Calculated properties

RPA@r2SCAN run on HLiO3Sc2 [Immm, orthorhombic] (remark: doubtful: it includes the strain energy of another functional's geometry) finished: formation energy = -2.6 eV per atom
SevenNet-l3i5+D3(BJ) (machine-learned potential) run on BeK3RbSb2 [R3m, rhombohedral] finished: lowest optical phonon at the zone centre (negative if imaginary) = 23.66 cm⁻¹
MACE-MPA-0 (machine-learned potential) run on MnGa4 [Im-3m] finished: volume = 18 Å³ per atom
WC run on AlCdTi6Zn4 [C2/m, monoclinic] (remark: doubtful) finished: net magnetic moment = 0.1 μB per atom
BLYP run on CdSc3O [Pm-3m] finished: bulk modulus = 91 GPa
r2SCAN run on Zr3TiZn2N2 [Pm] finished: density = 6.564 g/cm³, mean distance to the nearest neighbour = 2.307 Å, lattice constant a = 5.523 Å, lattice constant b = 3.247 Å, lattice constant c = 7.088 Å, β of the conventional cell = 107.1 °
PBEsol run on Ba3O7Ti2 [Fmm2, orthorhombic], at 5 GPa finished: volume = 13 Å³ per atom
r2SCAN+SOC run on XA-type AlCoTi2 (remark: doubtful) finished: net magnetic moment = 0.5 μB per atom
MACE-MPA-0 (machine-learned potential) run on AgCdTi4 [P4/mmm, tetragonal] (remark: without LO-TO splitting) finished: highest zone-center phonon frequency = 273 cm⁻¹
r2SCAN run on CrCl3 [R-3c] finished: volume = 21 Å³ per atom [expt.: CrCl3 (P3212): volume 22.60 Å³/atom (diffraction)]
LDA+SOC run on Heusler AlPd2Zr [Fm-3m, cubic] finished: density of states within about 0.2 eV of the Fermi level = 0.691 states/eV per atom, mean Fermi velocity = 3.951 10⁵ m/s
PBEsol run on cubic spinel CdO4V2 (remark: not the ground state; without LO-TO splitting) finished: highest zone-center phonon frequency = 638 cm⁻¹
r2SCAN run on MnO6Pb2Te [Fm-3m, cubic] (remark: not the ground state; without LO-TO splitting) finished: highest zone-center phonon frequency = 691 cm⁻¹
LAK run on AgCd3Ir2 [P4/mmm, tetragonal] finished: volume = 19 Å³ per atom
TPSS run on Y3PdAg2 [P4/mmm] finished: density of states within about 0.2 eV of the Fermi level = 0.738 states/eV per atom
r2SCAN run on Cd2S3TeZn2 [P3m1, trigonal] finished: volume = 25 Å³ per atom